Calculated properties

r2SCAN run on Zr-Au-Cu-In compound ZrAuCuIn in F-43m finished: atomic volume = 18 A^3/atom
EAM (force field) run on Co-Pd-Ni compound Co4Pd3Ni3 in P3m1 finished: atomic volume = 12 A^3/atom
PBEsol run on HgVF6 in R-3 finished: atomic volume = 14 A^3/atom
PBEsol run on copper bismuth oxide CuBiO2 in P6_3/mmc finished: atomic volume = 17 A^3/atom
SOGGA11-X run on cesium sodium osmium oxide CsNaOsO4 in I-4 finished: atomic volume = 24 A^3/atom
HSE12s run on silver aluminum sulfide AgAlS2 in Pna2_1, -1.5% [001] uniaxial strain finished: atomic volume = 21 A^3/atom; vs experimental value: unstrained AgAlS2 (P3m1): volume 18.14 Å³/atom (diffraction)
vdW-DF-cx run on sodium aluminum silicide NaAlSi in P4/nmm finished: atomic volume = 21 A^3/atom; vs experimental value: volume 21.03 Å³/atom (diffraction)
mBEEF run on Pd-Al compound Pd8Al in I4/mmm, under 1.5 GPa finished: atomic volume = 14 A^3/atom